DFT results

Compound & Symmetry & experimental value & Method & a [Å] & Lattice constant b [Å] & Cell parameter along the c axis [Å] \\
\hline
In$_2$BaTe$_4$ & Cccm & a = 7.142, b = 12.034, c = 12.107 Å (single crystal, 298 K, single-crystal X-ray diffraction, on the paper's own axes) & DFT-r2SCAN & 7.228 & 12.25 & 12.34 \\